Calculated properties

1. CuPuCl<sub>4</sub> (C2/c, monoclinic): r2SCAN+rVV10 effective density of valence states at 300 K 1.2e+21 per cm³, distance to the next valence band of its spin 0.00 eV, distance to the valence top of the other spin 0.44 eV
2. BaZnSe2 (Pnma): r2SCAN+rVV10 elastic constant (C44) 23.4 GPa, elastic constant (C55) 17.9 GPa, elastic constant (C66) 22.1 GPa
3. LaPd<sub>2</sub>Sn (Pnma, orthorhombic): r²SCAN quadrupole coupling size (Pd) 145 MHz, highest NQR line (Pd) 38.9 MHz, field gradient Vzz (Sn) 10.8 ×10²¹ V/m², field gradient's asymmetry (Sn) 0.46
4. KYbSe<sub>2</sub> (R-3m, rhombohedral): HSE sizes of the largest moments within atomic spheres (Yb) 0.96 μB [measured: ordered moment = 0.58 μB (single crystal, for Yb, nuclear Schottky anomaly in zero-field heat capacity)]
5. NaPdPaTe3 (Cmcm): r2SCAN+rVV10 energy of formation -0.95 eV per atom
6. BaZrO<sub>3</sub> (I4/mcm, tetragonal): HSE theoretical least direct gap 4.70 eV, theoretical band gap with spin-orbit coupling 4.67 eV [measured: BaZrO3 (cubic perovskite, Pm-3m): smallest direct gap = 4.86 eV (UV-visible transmittance); BaZrO3 (perovskite, Pm-3m): band gap = 5.0 eV (powder, optical spectroscopy)]
7. ilmenite-type CdSnO<sub>3</sub>: r²SCAN electron mass (in the ab plane) 0.21 m_e, electron mass (along c) 0.22 m_e
8. La7OsBr12 (R-3): r2SCAN+rVV10 shifted to the HSE06 gap refractive index at long wavelengths 3.22, electronic permittivity 10.3, refractive index at 589 nm 2.24, birefringence at long wavelengths 1.645, birefringence at 589 nm 0.228, onset of direct absorption at 1 per μm 0.42 eV
9. Sr<sub>2</sub>HgSb<sub>2</sub> (Cmc2<sub>1</sub>, orthorhombic): r2SCAN+rVV10 energy above hull 7 meV/atom, cohesive energy 3.01 eV/atom, density 6.22 g/cm³, formation energy with spin-orbit coupling -0.979 eV/atom
10. LaFeSb<sub>2</sub> (Pmma, orthorhombic): r²SCAN electrons per atom (filled shells, Sb 5s) 1.6, band centre from the Fermi level (filled shells, Sb 5s) -9.69 eV, electrons per atom (filled shells, Sb 5p) 3.6, band centre from the Fermi level (filled shells, Sb 5p) -3.08 eV
11. Ba<sub>2</sub>UTiS<sub>6</sub> (C2/m, monoclinic): r2SCAN+rVV10 net moment 0.20 μB per atom
12. ThSi2 (I41/amd): r²SCAN bulk modulus 111 GPa
13. MgMn<sub>2</sub>Ga<sub>2</sub> (P4/mbm, tetragonal): r²SCAN reflectance (450 nm) 52 %, reflectance (550 nm) 61 %, reflectance (633 nm) 65 %, reflectance (650 nm) 65 %
14. BaTaSe<sub>3</sub> (P2<sub>1</sub>/c, monoclinic): r2SCAN+rVV10 quadrupole coupling size (Ta) 974 MHz, highest NQR line (Ta) 193 MHz
15. CsCmSe<sub>2</sub> (R-3m, rhombohedral): r2SCAN+rVV10 net moment 0.00 μB per formula unit
16. Pb<sub>2</sub>PoS (R-3m, rhombohedral): r2SCAN+rVV10 quadrupole coupling size (S) 4.52 MHz, highest NQR line (S) 2.26 MHz
17. Ni<sub>3</sub>AlB (P6<sub>3</sub>/mmc, hexagonal): r²SCAN absorption of a small sphere in water (400 to 700 nm) 21 μm²/μm³, absorption of a small sphere in water (700 to 1350 nm) 6.5 μm²/μm³
18. Zr<sub>2</sub>FeP (P2<sub>1</sub>/m, monoclinic): r²SCAN largest spin moment within a sphere 2.12 μB
19. Ba<sub>2</sub>PdZnAl<sub>6</sub> (R-3m, rhombohedral): r²SCAN colour CIELAB (L*) 81, colour CIELAB (a*) -3, colour CIELAB (b*) 0.00, colour CIELAB (C*) 3
20. CuGaCr<sub>4</sub>Se<sub>8</sub> (F-43m, cubic): r²SCAN field gradient Vzz (Cu) 0.00 ×10²¹ V/m², field gradient Vzz (Ga) 0.00 ×10²¹ V/m², field gradient Vzz (Cr) -0.92 ×10²¹ V/m², field gradient's asymmetry (Cr) 0.00, quadrupole coupling size (Cr) 3.32 MHz, highest NQR line (Cr) 1.66 MHz
21. Mn<sub>2</sub>Pd<sub>5</sub>Ge (Pbam, orthorhombic): r²SCAN nearest neighbours (Pd–Ge) 2.54 Å, nearest neighbours (Mn–Pd) 2.68 Å
22. MnNi2Rh (I-4m2): r²SCAN wavelength (dip in reflectance) 410 nm, reflectance (dip in reflectance) 62 %
23. VCl<sub>2</sub>F (C2/m, monoclinic): r2SCAN+U+rVV10 theoretical least direct gap 1.57 eV
24. Rh<sub>2</sub>S<sub>3</sub> (R-3c, rhombohedral): r²SCAN hole mass (in the ab plane) 1.2 m_e, hole mass (along c) 0.82 m_e